First-principles data

InAgOSe in P3m1, No. 156 / PBE / formation enthalpy -0.48 eV atom⁻¹
TaScO4 in P21/c, No. 14, fixed YTaO4 cell / PBE / average nearest-neighbour interatomic distance 1.988 angstrom / mean bond length between the Sc site and its 7 nearest neighbours 2.345 angstrom
Pb3S2Se in P-3m1, No. 164 / HSE06 / calculated minimum direct band gap 0.725 eV
Au3Y3Sb4 in I-43d, No. 220, -2.4% isotropic strain within the (001) plane / r2SCAN / cell volume per atom 23.6 Å3/atom [measured: unstrained Au3Y3Sb4 (I-43d): volume = 23.66 Å³/atom (diffraction)]
Ni3Cu3Sn2 in R-3m / MACE-MPA-0 (machine-learned potential) / cell volume per atom 13.6 Å3/atom
B2NP in Pmm2, No. 25 / PBE+D3(BJ) / calculated minimum direct band gap 1.116 eV
HgCd2MgSe4 in Pmm2, No. 25, uniaxial [010] strain of +3% / PBE / hole eff. mass (directional harmonic avg.) 0.197 m0 / total energy per atom referenced to zero strain 3.235 meV atom⁻¹ / uniaxial stress (tension positive) 1.221 GPa
safflorite (CoAs2) in Pnnm, No. 58, uniaxial strain ∥ [100]: +2%, transverse dimensions constant / PBE / density of states within about 0.2 eV of the Fermi energy 0.358 states/eV per atom / total energy per atom referenced to zero strain 4.734 meV atom⁻¹ / uniaxial stress (tension positive) 4.881 GPa